At the r²SCAN+rVV10 level, SbSeI (space group Pnma) shows a theoretical band gap of 1.6 eV. As measured, it has an optical gap of 1.63 eV (optical absorption).
At the HSEsol level, rhombohedral AlFeBi₂O₆ (space group R3, no. 146) (remark: not the ground state) shows a net moment of 0.5 μB/atom.
At the r2SCAN level, InAgHf2O6 (space group I-42m) shows a hole mass (harmonic mean over directions) of 2.206 m_e.
At the HSE06@PBE level, monoclinic Al₃InNAs₃ (space group Cm, no. 8) (+3% biaxial strain in (001), no Poisson relaxation) shows a theoretical band gap of 0.9 eV.
At the LAK level, Ag3In (space group P-3m1) (-2.4% biaxial strain in the (0001) plane) shows a volume of 20 Å³/atom. When unstrained Ag3In (Pm-3m) is measured, the volume is 17.79 Å³/atom (diffraction).
According to PBEsol, CaCu5-type Co₅La (pressurized to 12 GPa) has a density of states within about 0.2 eV of the Fermi level of 1.518 states/eV per atom, a spin polarisation near the Fermi level of -68.88 % and a largest spin moment on one atom of 1.353 μB. Experimentally, Co5La (P6/mmm) at ambient pressure has an ordered moment of 1.6 μB (for Co, 293 K, time-of-flight neutron powder diffraction).
At the MACE-MPA-0 (machine-learned potential) level, rhombohedral TiSc₂BaO₆ (space group R32, no. 155) (pressurized to 2.5 GPa) shows a volume of 13 Å³/atom.
According to PBEsol, cubic SrLi₂ (space group Fd3̄m, no. 227) has a theoretical band gap of 0.0 eV.